CsCd4As3 [P4/mmm]
functional: r2SCAN+rVV10
E_form: -0.4 eV/atom

BaCdPb [P6_3/mmc]
functional: r2SCAN+rVV10
ρ: 7.29 g cm⁻³
signed distance to the hull of all other phases (positive above): 30 meV atom⁻¹
cohesion energy: 2.81 eV/atom
Fermi-level density of states: 0.07 per eV per atom

MgTeCl6 [P-31m]
functional: G0W0@r2SCAN
computed G₀W₀ quasiparticle gap to which the spectrum is aligned: 5.36 eV
computed G₀W₀ quasiparticle band gap: 5.36 eV

ordered Fe3Ge0.5Si0.5 [Fm-3m]
functional: PBEsol
ρ_ph(300 K) along the most conductive axis: 27.49 μΩ-cm
average transport spin polarization P (phonon scattering only): 35 %
magnitude of the mean phonon-limited current spin polarization: 35 %
maximum spin polarization of the phonon-limited current over all directions: 35 %

TaWO5(ClO2) [P-1]
functional: r2SCAN
static dielectric constant ε_0: 29

Nowotny–Juza LiMgAs
functional: HSE06
computed bandgap: 1.9 eV

MgGa2 [P-62m]
functional: isotropic Eliashberg theory in PBEsol
superconducting T_c within the isotropic approximation to Eliashberg theory: 1.2 K

low-cristobalite GaPO4
functional: r2SCANh
computed bandgap: 6.4 eV
lab value: GaPO4 (P3121): band gap = 7.1 eV

ZnNiF6 [R-3]
functional: r2SCAN+U
computed smallest direct gap: 2.10 eV

RaNi2Ge [P6_3/mmc]
functional: r2SCAN
intrinsic resistivity at 300 K: 24 μΩ-cm

TaPt5Si [P4/mmm]
functional: time-dependent LDA
main peak position of the TDDFT energy-loss function: 27.8 eV

CsCd2As4 [I4/mmm]
functional: r2SCAN
net spin moment: 0.0 μ_B/atom